Computed values

Calculations on ordered Sc<sub>0.5</sub>Ga<sub>0.5</sub>N (R-3m, #166) with LDA yield a ΔE<sub>f</sub> of -1.31 eV per atom.

Calculations on Au5Al (R32) with PBEsol yield a ΔE<sub>f</sub> of -0.16 eV per atom.

Calculations on O5 Sn1 Zn4 (Imm2, #44) with PBE yield a ΔE<sub>f</sub> of -1.43 eV per atom.

Calculations on Cd4 La1 Sr1 (F-43m, #216) with r2SCAN (remark: doubtful: it includes the strain energy of another functional's geometry) yield a ΔE<sub>f</sub> of -0.35 eV per atom.

With PBEsol, we obtain for O6 Pb2 Ti1 Zr1 (P4mm, #99) a ΔE<sub>f</sub> of -2.48 eV per atom.

Calculations on Ga4 S1 Se1 Te2 (P3m1, #156) with PBEsol+D3(BJ) yield a ΔE<sub>f</sub> of -0.40 eV per atom.

With r2SCAN+D3(BJ), we obtain for Hg1 Li1 P1 (F-43m, #216) a ΔE<sub>f</sub> of -0.36 eV per atom.

In experiments on AlPt3 (P4/mbm), the formation enthalpy is -280 kJ/mol, or -0.7255 eV/atom (quoted from the de Boer 1988 and Pretorius 1991 compilations). With AM05, we obtain for gamma′-AlPt<sub>3</sub> a ΔE<sub>f</sub> of -0.71 eV per atom.

Calculations on ordered Al<sub>0.5</sub>Sc<sub>0.5</sub>N (C2/m, #12) with PBEsol yield a ΔE<sub>f</sub> of -1.65 eV per atom.

Calculations on BaSrScTaO6 (P42/mmc) with MACE-MPA-0 (machine-learned potential) yield a ΔE<sub>f</sub> of -3.34 eV per atom.

With PET-OMAD-S (machine-learned potential), we obtain for N2 Nb1 Zr1 (Pmm2, #25) a ΔE<sub>f</sub> of -1.47 eV per atom.

Calculations on La3YAl4O12 (Im-3m) with LDA (remark: doubtful: it includes the strain energy of another functional's geometry) yield a ΔE<sub>f</sub> of -3.75 eV per atom.